Simulation summary

Calculations on AgCl<sub>3</sub>Li<sub>2</sub> (space group Immm) ((100)-plane biaxial strain: +0.8%) with PBEsol (remark: without LO-TO splitting) yield a highest-frequency Γ mode without LO–TO splitting of 279 cm⁻¹.
With optB88-vdW, we obtain for AlC<sub>2</sub>GaMn<sub>6</sub> (space group Fm-3m) ((111)-layered antiferromagnetic order) a calculated band gap of 0.00 eV.
Calculations on Al<sub>2</sub>As<sub>3</sub>In (space group Imm2) with PET-OMAD-S (machine-learned potential) yield a bulk modulus K of 62 GPa.
As measured, AgGaS2 (I-42d) has a volume of 21.30 Å³/atom (diffraction). With PBEsol, we obtain for AgGaS<sub>2</sub> (space group P-4m2) a V/N of 21.2 A^3/atom.
With PBE, we obtain for GdIr<sub>2</sub>KSe<sub>6</sub> (space group P4/mmm) ((001)-plane biaxial strain: -1.2%) a cell length a of 4.766 angstrom, a c lattice constant of 10.41 angstrom, a mass per unit volume of 7.407 g/cm^3, a mean nearest-neighbour distance of 2.655 angstrom, a min. Se–1NN distance of 2.398 angstrom and a distance from Se to its farthest first-shell neighbor of 3.370 angstrom.
Calculations on chalcopyrite CuGaTe<sub>2</sub> (space group I-42d) ((001)-plane biaxial strain: +1.6%) with r2SCAN+D3(BJ)-ATM yield a V/N of 27.3 A^3/atom.
Calculations on Bi<sub>2</sub>O<sub>6</sub>PbRu (space group Pmm2) (at a pressure of 12 GPa) with PBEsol yield a V/N of 13.6 A^3/atom.
With PBEsol+D3(BJ), we obtain for monoclinic AlCdClS2 (space group P2/m, #10) (under 4.5 GPa) a hole eff. mass (directional harmonic avg.) of 0.994 m_e.
With PET-OMat-S+D3(BJ) (machine-learned potential), we obtain for a sheet of Bi2Te3 (+0.5% biaxial strain in its plane) (remark: without LO-TO splitting) a highest-frequency Γ mode without LO–TO splitting of 145 cm⁻¹.
With PBEsol, we obtain for Ir<sub>2</sub>TaTi (space group P4/mmm) an electronic DOS in a window of about ±0.2 eV centered on the Fermi energy of 0.639 states/eV per atom.
Calculations on SnSi3C4 (space group P3m1) (+3% biaxial strain in the (0001) plane) with GFN1-xTB (tight binding) yield a V/N of 12.3 A^3/atom.
Calculations on Pb<sub>2</sub>Si (space group Imm2) with PET-OMAD-S (machine-learned potential) yield a bulk modulus K of 37 GPa.
With rSCAN, we obtain for Al<sub>2</sub>As<sub>2</sub>GaP (space group P3m1) ((0001)-plane biaxial strain: +0.75%) a V/N of 22.3 A^3/atom.
Calculations on Ga<sub>2</sub>Sn<sub>2</sub>Te<sub>5</sub> (space group P-3m1) with r2SCAN+rVV10 yield a formation enthalpy of -0.23 eV atom⁻¹.
With PBE+D3(BJ), we obtain for alpha-OSn (space group P4/nmm) an electronic DOS in a window of about ±0.2 eV centered on the Fermi energy of 0.041 states/eV per atom.
With PBEsol, we obtain for GeN<sub>8</sub>Si<sub>4</sub>Sn (space group Pm) (-3% (001) biaxial strain, out-of-plane dimension fixed) (remark: doubtful) a hole eff. mass (directional harmonic avg.) of 6.148 m_e.
Calculations on Al<sub>4</sub>LuO<sub>8</sub>Sc (space group C2/m) with PBEsol yield a V/N of 10.9 A^3/atom.
With PBE, we obtain for YSc3Ga2N6 (space group Pmm2) a mass per unit volume of 5.330 g/cm^3, a mean nearest-neighbour distance of 2.206 angstrom, a cell length a of 3.186 angstrom, a b-axis lattice constant of 4.618 angstrom, a c lattice constant of 9.471 angstrom and a Ga-site bond length averaged over the 6 nearest neighbours of 2.239 angstrom.
Calculations on monoclinic Cd3SSeTe (space group Cm, #8) (Cm-ordered, unlike-pair fraction 57%) with r2SCAN+rVV10 (remark: doubtful: it includes the strain energy of another functional's geometry) yield a total energy minus that of the Cm configuration in which 71% of pairs are unlike of 1.654 meV/atom.
Calculations on Ni5Ge2Si3 (space group P4/mmm) with PBEsol yield an electronic DOS in a window of about ±0.2 eV centered on the Fermi energy of 0.344 states/eV per atom.
Calculations on GaAlSb2 (space group P-4m2) with rSCAN (remark: doubtful: it includes the strain energy of another functional's geometry) yield a formation enthalpy of -0.25 eV atom⁻¹.
With PBE, we obtain for Al<sub>5</sub>InO<sub>12</sub>W (space group P1) ((001)-plane biaxial strain: +0.5%) a distance from Al to its farthest first-shell neighbor of 2.125 angstrom and a lattice strain Δd/d<sub>0</sub> of the (001) planes of -0.616 %.
Calculations on Ba<sub>2</sub>BiO<sub>6</sub>Ta (space group I4/m) (+1.2% axial strain in the [001] direction) with r²SCAN yield a strain energy of 1.543 meV/atom and an axial stress under uniaxial loading (tensile positive) of 2.565 GPa.
With PBEsol, we obtain for a nanosheet of Bi<sub>4</sub>SSe<sub>2</sub>Te<sub>3</sub> a calculated minimum direct energy gap of 1.108 eV.
Calculations on CuZn (space group Pm-3m) (same cell size and shape as AuZn) with PBEsol yield a mean nearest-neighbour distance of 2.709 angstrom and a Cu-site bond length averaged over the 8 nearest neighbours of 2.709 angstrom.
Calculations on In<sub>6</sub>Se<sub>7</sub> (space group P2<sub>1</sub>/m) with r²SCAN yield a formation enthalpy of -0.64 eV atom⁻¹.
With PBEsol, we obtain for AgGe<sub>2</sub>Y<sub>2</sub> (space group P4/mbm) ((100)-plane biaxial strain: +2%) (remark: doubtful: the average over energy may be far from the value at the Fermi level itself, and can even change the other way) an electronic DOS in a window of about ±0.2 eV centered on the Fermi energy of 0.508 states/eV per atom.
With PBE, we obtain for Nb<sub>2</sub>O<sub>6</sub>Sr (space group P4/mmm) a mean electronic dielectric constant ε<sub>∞</sub> of 5.984, an orientationally averaged refractive index in the long-wavelength limit of 2.446 and a birefringence (n<sub>e</sub> − n<sub>o</sub>) of -0.024.
With PBE, we obtain for Cl<sub>2</sub>CsRb (space group P-3m1) a V/N of 41.8 A^3/atom.
Experiment gives Ni3S2Sn2 (R-3m) a volume of 16.25 Å³/atom (diffraction). Calculations on shandite-type Ni<sub>3</sub>S<sub>2</sub>Sn<sub>2</sub> (space group R-3m) with PBE yield a V/N of 17.2 A^3/atom.
With PBE, we obtain for HfO<sub>4</sub>Zr (space group P-4m2) (uniaxial ε_[110] = +3.6%, ε<sub>⊥</sub> = 0) a calculated band gap of 3.87 eV.
With PBEsol, we obtain for BaO<sub>6</sub>PbZr<sub>2</sub> (space group Amm2) (remark: doubtful) an electron band mass of 0.68 m_e.